Computed values

HSE06 gives HgCu2SiS4 (I-42m, no. 121) a calculated bandgap of 1.65 eV. r2SCAN+D4 predicts that Ag(C3H4N2)2(BF4) (P-1, no. 2) has a mean atomic volume of 10.4 Å³ per atom. As measured, it has a volume of 11.35 Å³/atom (293 K, diffraction). HSE06 predicts that CuGeAsS (R3m) has a static k value of 12.7. r2SCAN, at 300 K with vibrations predicts that magnesium thioaluminate (I-4, no. 82) has a r2SCAN volume at 300 K including vibrational effects of 22.34 Å³ per atom. Experimentally, MgAl2S4 (Pnma) has a volume of 19.10 Å³/atom (diffraction). Meep, on r2SCAN gives HfGe (Cmcm, no. 63) (gap: HSE06, wavelength: 450, period: 100, width: 30, height: 150) a wire-grid polarizer extinction ratio at 450 nm of 26.1 dB and a wire-grid transmittance T at λ = 450 nm of 75 %. r2SCAN predicts that the (1 0 0) face of IrSnGaPtS2 (P21, no. 4) has a surface formation energy of 0.65 J m⁻². r2SCAN predicts that RuVP (F-43m, no. 216) has a bulk modulus B of 216 GPa. r2SCAN predicts that Bi2La (C2/m, no. 12) has a mean atomic volume of 32.7 Å³ per atom. HSE06 gives AuRbO2 (Pmmm, no. 47) a calculated bandgap of 2.88 eV. r2SCAN predicts that Mg3Sc9O2 (P-3m1, no. 164) has a crystallographic density Dx of 3.05 g/cm3, an energy relative to competing phases of 36 meV/atom, a cohesive energy Ec of 4.27 eV atom⁻¹ and a D(EF) of 0.84 per eV per atom. r2SCAN+U gives orthorhombic calcium ferrate(IV) a bulk modulus B of 171 GPa. r2SCAN, for the best-conducting or the mean polarisation gives Bi3GaBa3PF2 (Pma2, no. 28) a lowest plasmon excitation energy (polarization-averaged or polarized along the best-conducting direction) of 2.17 eV. r2SCAN predicts that PbSc3Te6 (R-3) has a mean atomic volume of 34.1 Å³ per atom. r2SCAN+rVV10 predicts that the (12-32) face of Rh3CoBi4Te4 (R3, no. 146) (no spin) (remark: may be polar) has a surface formation energy of 1.15 J m⁻². a thermal average over PBEsol's bands (fitted to HSE06's, with spin-orbit coupling) gives zirconium(IV) sulfide (P-3m1, no. 164) a hole transport effective mass m*σ from HSE06 bands of 0.687 m0. strained cells' levels (r2SCAN, without spin-orbit coupling) predicts that GaInTe2 (Cm, no. 8) has an electron deformation potential of 3.6 eV. MPB, on r2SCAN with the gap of HSE06 predicts that SnTi2BaO6 (R3m, no. 160) has a min. pitch of two adjacent waveguides operating at 532 nm of 584 nm. the bands' velocities (r2SCAN, with PBEsol's spin-orbit correction) predicts that Mg2AuIn (P4/mmm) (spin-orbit: if heavy) has a plasma energy ħω_p calculated with r2SCAN, including any SOC shift of 7.90 eV. r2SCAN+rVV10 predicts that Ti4Sr3BaO12 (P4/mmm, no. 123) has a magnetization M of 0.00 μB/atom. r2SCAN gives W3Nb (Immm, no. 71) a calculated bandgap of 0.00 eV. HSE06 gives CuCsO (I4/mmm, no. 139) (temperature: 300) a HSE06 BTE lattice thermal conductivity κL in the best-conducting direction at 300 K of 0.88 W/(m·K), a HSE06-BTE average κ_lat at 300 K with no isotope scattering of 0.84 W/(m·K), a fraction of the scattering of heat-carrying phonons arising from four-phonon (4ph) processes in an HSE06 Boltzmann transport calculation at 300 K of 16.5 %, a Λ50 at 300 K (phonon BTE, HSE06) of 9.1 nm, a phonon thermal conductivity along a at 300 K from the BTE with HSE06 force constants of 0.83 W/(m·K) and a lattice thermal conductivity κb at 300 K from HSE06 BTE calculations of 0.83 W/(m·K). PBEsol with the coupling to phonons predicts that Ti8N7 (Fm-3m, no. 225) has a Sommerfeld coefficient of 51.61 mJ/(mol K²). r2SCAN gives Be5GeAs2Se4 (P-4m2, no. 115) a r2SCAN-calculated ε_inf of 6.94. r2SCAN+rVV10 predicts that the (12-30) face of Mo3CsS3 (P63/m, no. 176) has a surface formation energy of 0.37 J m⁻². r2SCAN+rVV10 gives InAs2Se6 (C2/c, no. 15) a crystallographic density Dx of 4.45 g/cm3, an energy relative to competing phases of 109 meV/atom, a cohesive energy Ec of 2.93 eV atom⁻¹ and a D(EF) of 0.02 per eV per atom. r2SCAN gives GdB3O6 (P-6c2) a maximum local moment m_max of 6.87 μ_B, a μ_0M_s of 0.00 T and an energy change from FM to the most stable non-FM ordering of -1 meV per magnetic atom. TASK gives Al2GeO5 (Cmcm, no. 63) a calculated Eg^dir − Eg (TASK) of 0.00 eV. r2SCAN predicts that Zr3B4P (P-6m2, no. 187) has a crystallographic density Dx of 5.91 g/cm3, an energy relative to competing phases of 119 meV/atom, a cohesive energy Ec of 6.71 eV atom⁻¹ and a D(EF) of 0.21 per eV per atom. PBEsol, with the gap widened to HSE06's predicts that chalcopyrite CuBTe2 (carriers: holes) has an electronic part of the relative permittivity after widening the bandgap to that of HSE06 of 10.7 and a static dielectric constant with the band gap corrected to the HSE06 value of 10.9. r2SCAN+rVV10 gives Ge4S5 (P-3m1, no. 164) a mean atomic volume of 19.5 Å³ per atom. harmonic phonons (r2SCAN+U, with PBEsol+U's Born charges) predicts that CeVO3 (Pnma) has an RMS displacement of V along one axis at 298 K (r2SCAN+U) of 0.057 Å and an average vibrational frequency of V atoms (r2SCAN+U) of 307 cm⁻¹. r2SCAN, intrinsic part, bands filled at 300 K gives LuW3C (P4/mmm) a r²SCAN intrinsic SHC for a spin current polarized along its flow direction of 430 ħ/e S/cm and an intrinsic spin Hall conductivity calculated with r²SCAN of -667 ħ/e S/cm.